{"formula": "tetragonal Ni5Cu4", "sg": "#139", "xc": "MACE-MPA-0 (machine-learned potential)", "volume [Å³/atom]": 11.4}
{"formula": "hexagonal CaNi2", "sg": "#194", "xc": "r2SCAN meta-GGA", "volume [Å³/atom]": 15.1}
{"formula": "monoclinic AgCu8", "sg": "#12", "xc": "DFT (PBEsol)", "volume [Å³/atom]": 11.9}
{"formula": "CeAu4ZnGa", "sg": "I-4m2", "xc": "DFT (PBEsol)", "volume [Å³/atom]": 18.1}
{"formula": "monoclinic La6PSb5", "sg": "#12", "xc": "DFT (PBEsol)", "volume [Å³/atom]": 32.4}
{"formula": "tetragonal NbVGe2Sb2", "sg": "#99", "xc": "PET-OMat-S (machine-learned potential)", "volume [Å³/atom]": 18.5}
{"formula": "monoclinic ordered Hf2.5Zr0.5O", "sg": "#5", "xc": "DFT (PBEsol)", "volume [Å³/atom]": 16.8}
{"formula": "monoclinic RbGaP", "sg": "#12", "xc": "r2SCAN meta-GGA", "volume [Å³/atom]": 25.6}
{"formula": "orthorhombic Cs2AgPbBr3Cl3", "sg": "#42", "xc": "HSE06 hybrid DFT", "volume [Å³/atom]": 33.8}
{"formula": "orthorhombic ordered Hf0.5Ti1.5NiSi2", "sg": "#38", "xc": "MACE-MPA-0 (machine-learned potential)", "volume [Å³/atom]": 14.3}
{"formula": "monoclinic Sc4CNSe2", "sg": "#10", "xc": "PET-OMAD-S (machine-learned potential)", "volume [Å³/atom]": 15.4}
{"formula": "cubic Mo12Co3Ir", "sg": "#202", "xc": "r2SCAN meta-GGA", "volume [Å³/atom]": 14.7}
{"formula": "tetragonal Na2CuCaYS4", "sg": "#111", "xc": "r2SCAN meta-GGA", "volume [Å³/atom]": 25.2}
{"formula": "BaZnO2", "sg": "P3121", "xc": "HSE06 hybrid DFT", "volume [Å³/atom]": 16.8, "observed": "volume 16.84 Å³/atom (diffraction)"}
{"formula": "cubic ordered Na0.75Li0.25CaTlSn", "sg": "#215", "xc": "DFT (PBEsol)", "volume [Å³/atom]": 26.4}
{"formula": "tetragonal NaBaAgSnSe4", "sg": "#82", "xc": "r2SCAN meta-GGA", "volume [Å³/atom]": 29.2}
{"formula": "As2O3", "sg": "P21", "xc": "rVV10", "volume [Å³/atom]": 16.5, "observed": "As2O3 (P21/c): volume 16.34 Å³/atom (298 K, diffraction)"}
{"formula": "monoclinic Cs2Cd2SnTe4", "sg": "#12", "xc": "DFT (PBEsol)", "volume [Å³/atom]": 36.8}
{"formula": "orthorhombic Ni3Sn", "sg": "#59", "xc": "MACE-MPA-0 (machine-learned potential)", "volume [Å³/atom]": 12.9, "observed": "Ni3Sn (Fm-3m): volume 13.37 Å³/atom (diffraction)"}
{"formula": "orthorhombic ordered Hf0.75Ti0.25O2", "sg": "#71", "xc": "r2SCAN meta-GGA", "volume [Å³/atom]": 12.0}
{"formula": "monoclinic PbGe3Si14C2", "sg": "#6", "xc": "PET-MAD-S 1.6 (machine-learned potential)", "volume [Å³/atom]": 19.5}
{"formula": "tetragonal La8Ag6CuAu", "sg": "#139", "xc": "PET-OMat-S (machine-learned potential)", "volume [Å³/atom]": 27.6}
{"formula": "monoclinic AgCdGaTe3", "sg": "#9", "xc": "r2SCAN meta-GGA", "volume [Å³/atom]": 32.2}
{"formula": "Ag2Cu7", "sg": "P-31m", "xc": "PET-OMat-S (machine-learned potential)", "volume [Å³/atom]": 13.2}